Computed values

formula; symmetry; case; method; remark; result; experimental value
rhombohedral bismuth antimonide; R3m; (11-20) facet, t_film = 6.7 Å; WC; doubtful: it includes the strain energy of another functional's geometry; surface energy per unit area 0.51 J/m2; -
In2PSb; -; (11-20) slab, parent-cubic {110} orientation, thickness of about 9 Å, with replacement of the outermost antimony by bismuth; PBE+D4; -; ionisation energy 4.60 eV; -
monoclinic Mo3WS4Te4; Pm; neutral Mo vacancy (site 3 of 3), 24-atom supercell, elemental reference states; DFT (LDA); doubtful: it includes the strain energy of another functional's geometry; ΔE_f 4.40 eV; -
Cu2O; Pn-3m; -; PBEsol+D3(BJ); -; "calculated largest E_g near the Fermi energy 0.449 eV; calculated ε(lowest unoccupied) − ε(highest occupied) 0.449 eV"; band gap = 2.17 eV (0 K)
Y2O2Se; P-3m1; (11-20) surface, 7.7 Å film; PBE0@PBE; -; calculated bandgap energy 3.89 eV; -
orthorhombic SnHfGe2O8; Cmm2; neutral H interstitial defect, 24-atom supercell, elemental reference states; SevenNet-0+D3(BJ) (machine-learned potential); -; ΔE_f 0.45 eV; -
orthorhombic aluminum trihydride; Pnnm; (010) facet, t_film = 11.1 Å; HSE06@PBE; -; calculated bandgap energy 3.93 eV; bulk AlH3 (R-3c): optical gap = 3.72 eV (powder, UV-vis diffuse reflectance absorption edge)
trigonal Ga4N2PAs; P3m1; neutral antisite Ga on the P sublattice, 32-atom supercell, elemental reference states; SevenNet-l3i5 (machine-learned potential); -; ΔE_f 1.61 eV; -
GaAlO3; R-3; (11-20) surface, 7.4 Å film; DFT (PBE); -; electron affinity 4.82 eV; -
rhombohedral InSbNi2O6; R3; Zn at the Ni position (site 1 of 2), 12.5% Zn doping; DFT (PBE); not the ground state; "cell parameter a 5.299 Å; c-axis lattice parameter 14.18 Å; avg. dopant–NN distance (6 neighbors) 2.151 Å; per-atom volume change ΔV/V_0 0.433 %"; -
B2 AuLu; -; (110) facet, t_film = 12.3 Å; DFT (r2SCAN); doubtful; mean density of states in a window of roughly ±0.2 eV centred on E_F 0.570 states/eV per atom; -
K4SeTe; R-3m; (11-20) surface, 8.3 Å film; PBEsol+D3(BJ); doubtful: it includes the strain energy of another functional's geometry; surface energy per unit area 0.38 J/m2; -
orthorhombic Ni2CoFe5; Cmm2; -; MACE-MPA-0 (machine-learned potential); -; V/N 11.6 Å³ per atom; -
orthorhombic nickel monogermanide; Pnma; (110) facet, t_film = 8.7 Å; DFT (PBEsol); -; work function 4.55 eV; -
trigonal Ga2ScN3; P3m1; neutral Ga vacancy (site 2 of 4), 48-atom supercell; DFT (LDA); doubtful: the moment doesn't fit the electron count, so bands are partly filled on this k-mesh; "net spin magnetic moment per cell 1.875 μ_B; maximum atom-resolved spin moment 0.423 μ_B"; -
Co3PdSi4; R3; -; DFT (PBEsol); -; mean density of states in a window of roughly ±0.4 eV centred on E_F 0.362 states/eV per atom; -